First-principles data

crystal & symmetry & case & experimental value & functional & remark & volume [Å³/atom] \\
\hline
barium strontium zirconium oxide (BaSrZr$_2$O$_6$) & P4/mmm & - & - & PBEsol & doubtful & 14.3 \\
EuCd2PSb & P3m1 & - & - & PBEsol & - & 25.1 \\
W2S3Se & P3m1 & - & - & PBE+D3(BJ) & - & 18.0 \\
kesterite Cu$_2$ZnSnSe$_4$ & - & -2.25% isotropic strain within the (001) plane & unstrained Cu2ZnSnSe4 (I-42m): volume 22.93 Å³/atom (diffraction) & PBEsol & - & 22.3 \\
hcp Tc & P63/mmc & at 10 GPa & Tc (P63/mmc) at ambient pressure: volume 14.30 Å³/atom (diffraction) & PBE & - & 14.0 \\
PdSb2 & C2/c & -1.2% biaxial strain in the (001) plane & unstrained PdSb2 (Pa-3): volume 22.45 Å³/atom (diffraction) & r2SCAN & - & 25.7 \\
potassium tungsten thallium fluoride (K$_2$WTlF$_6$) & Fm$\bar{3}$m & - & - & PBEsol & - & 19.8 \\
tetragonal ZrOS & P4/nmm & -1.2% isotropic strain within the (110) plane & unstrained ZrOS (P213): volume 15.40 Å³/atom (diffraction) & PBEsol & - & 13.2 \\
Si$_6$Ge$_3$CSn$_2$ & Cm & -1.5% isotropic strain within the (001) plane & - & r2SCAN & - & 20.6 \\
MgZn$_2$S$_2$Se & P3m1 & at p = 1 GPa & - & PET-MAD-S 1.6 (machine-learned potential) & - & 21.3 \\
full-Heusler Co2ZrGa & Fm-3m & - & - & PBEsol & - & 13.4 \\
Bi-IV & - & - & Bi (R-3m): volume 35.38 Å³/atom (diffraction) & PBE & - & 32.5 \\
intermetallic TiWMoAl & F$\bar{4}$3m & - & - & PET-OMat-S (machine-learned potential) & - & 15.7 \\
Sn$_3$CGe$_2$ & I$\bar{4}$m2 & - & - & PET-OMAD-S (machine-learned potential) & - & 23.8 \\
hafnium tungsten oxide (HfWO$_5$) & Cm & +1% isotropic strain within the (100) plane & - & PBEsol & - & 14.3 \\
Ba2TiNbS6 & P-3m1 & - & - & MACE-MPA-0 (machine-learned potential) & - & 23.7 \\